Calculated properties

## Fe5Co4Ni [No. 123]
DFT-r2SCAN results
magnetic moment: 2.3 μB/atom
experimental value: Fe5Co4Ni (alloy, Im-3m): saturation moment per atom = 2.126 μB (300 K, VSM saturation at room temperature)

## spinel MgGa2O4 [No. 227]
DFT-PBE results
a-axis length: 8.457 Å
calculated density: 5.002 g cm⁻³
mean NN distance: 2.001 Å
average nearest-neighbor distance around Mg (CN = 4): 1.991 Å
experimental value: a = 8.3 Å (H1_1 (spinel type), diffraction), density = 5.317 g/cm³ (spinel, single crystal, X-ray density)